With PET-MAD-S 1.6 (machine-learned potential), we obtain for D019 MoIr3 a cell volume per atom of 14 A^3/atom. Measurements on MoIr3 (P63/mmc) find a volume of 14.29 Å³/atom (diffraction).

With rVV10, we obtain for rhombohedral MoS2 a cell volume per atom of 18 A^3/atom. As measured, it has a volume of 17.68 Å³/atom (diffraction).

With SOGGA11, we obtain for TiCu2Al [F-43m, #216] a cell volume per atom of 15 A^3/atom. When TiCu2Al (Fm-3m) is measured, the volume is 13.66 Å³/atom (diffraction).

With PET-OMat-S (machine-learned potential), we obtain for Ta3Si2 [P4/mbm] a cell volume per atom of 16 A^3/atom.

Calculations on fluorite-type LuH2 [Fm-3m] with DFT-r2SCAN yield a cell volume per atom of 10 A^3/atom. In experiments on LuH2 (Fm-3m), the volume is 10.62 Å³/atom (diffraction).

With r²SCAN+D3(BJ)-ATM+SOC, we obtain for Cr3Si-type Nb3Si a cell volume per atom of 16 A^3/atom. In the lab, Nb3Si (Pm-3m) shows a volume of 18.79 Å³/atom (diffraction).

Calculations on Rb2BaSrI6 [R3, #146] with SCAN+rVV10 yield a cell volume per atom of 51 A^3/atom.

With SCAN, we obtain for Rb2Na2SeTe [P4mm, #99] a cell volume per atom of 34 A^3/atom.

With PET-OMat-S (machine-learned potential), we obtain for Ta4CuIrAl4 [Amm2, #38] a cell volume per atom of 16 A^3/atom.

With DFT-PBEsol, we obtain for CaYCdAg [F-43m, #216] a cell volume per atom of 24 A^3/atom.

Calculations on SrNiSeO6 [P312] with DFT (LDA) yield a cell volume per atom of 12 A^3/atom.

With DFT-r2SCAN, we obtain for SrPdH6 [R-3m] a cell volume per atom of 10 A^3/atom.